- W2MoSi6 (C222), (001) surface, 13.2 Å film: PBEsol WF 4.3 eV
- palladium diantimonide (PdSb2) (C2/c, monoclinic), (001)-oriented surface, 15.0 Å thick film: HSE03 WF 4.7 eV
- (110)-oriented ordered Hf0.5Ti0.5N surface (P4/mmm, tetragonal), 6.6 Å thick film: PBEsol WF 2.5 eV
- tellurium (Te) (Cmmm, orthorhombic), (100)-oriented surface, 6.8 Å thick film: PBEsol (remark: doubtful) WF 4.7 eV [experiment: Te (trigonal, P3121): work function = 4.69 eV (ceramic, ultraviolet photoelectron spectroscopy)]
- Ti2ZrCN2 (I4mm), (110) surface, 4.4 Å film: PBEsol WF 2.8 eV
- (11-20)-oriented Co2PtNi2 surface (R3m, rhombohedral), 3.9 Å thick film: r2SCAN WF 4.6 eV
- BiSbTe3, Pb on the Sb site (Pb_Sb) in a sheet, 1 of 4 replaced: PBE WF 5.1 eV
- tungsten digermanide (WGe2) (I4/mmm, tetragonal), (100)-oriented surface, 14.9 Å thick film: PBE WF 4.7 eV
- (110)-oriented CsCl-type MnRh surface, 12.7 Å thick film: PBE WF 4.4 eV
- (010)-oriented CoFe surface (P2_1/m, monoclinic), 11.8 Å thick film: LDA WF 5.2 eV
- (001)-oriented CoIr2 surface (C2/c, monoclinic), 10.8 Å thick film: PBEsol WF 5.5 eV
- Nb2CS2, sheet: PBEsol WF 5.6 eV
- (100)-oriented Mn2CuSn surface (Ama2, orthorhombic), 4.3 Å thick film: PBEsol WF 4.5 eV
- (111)-oriented L12 LaPd3 surface (Pm-3m, cubic), 9.6 Å thick film: PBEsol WF 3.6 eV
- HfWO4 (Cmmm), (010) surface, 13.9 Å film: LDA WF 4.2 eV
- (11-20)-oriented ordered NiP0.5As0.5 surface (P-6m2, hexagonal), 7.0 Å thick film: LDA WF 5.2 eV